DFT results

compound  symmetry  system  functional  remark  electron-phonon resistivity at 300 K [uOhm cm]  expt.
YAl2  Fd-3m  -  r²SCAN  -  28.8  -
Al1 Cu2 Ru1  #216  -  r²SCAN  -  8.3  -
3R-calcium disilicide  #166  under uniaxial strain of +2.4% in the [1-100] direction  r²SCAN  doubtful  37.7  unstrained CaSi2 (3-layer polytype, R-3m): resistivity 33.2 μΩ cm (polycrystal, 273 K)
L12 Pt3Sn  Pm-3m  at 8 GPa  r²SCAN  -  50.2  Pt3Sn (Pm-3m): resistivity 162 μΩ cm (film, 60 nm, 295 K, DC transport on a Hall bar)
Ti2CGa MAX phase  -  -  PBEsol  -  13.5  -
B1 titanium(IV) carbide  -  under 6 GPa pressure  PBEsol  -  11.3  TiC (cubic, Fm-3m) at ambient pressure: resistivity 52.5 μΩ cm
L12 PtCu3  -  ε_biax = -0.75% in the (111) plane  PBEsol  doubtful  3.3  unstrained PtCu3 (Pm-3m): resistivity 2.7 μΩ cm (298 K, ordered, phonon part only)
Ni1 Ru1  #166  -  PBEsol  -  10.5  -
Mo1 N2 V1  #187  lattice fixed to that of NbVN2  PBEsol  -  15.5  -
Ag1 Al3 Cu1  #156  -  PBEsol  -  12.0  -
hcp metallic silver  -  ε_biax = +1% in the (0001) plane  PBEsol  -  2.1  unstrained Ag (Fm-3m): resistivity 1.62 μΩ cm (300 K, conductivity)
platinum  #225  [110]–[001] shear strain: +1.2%  r²SCAN  -  10.4  unstrained Pt (Fm-3m): resistivity 10.5 μΩ cm (bulk)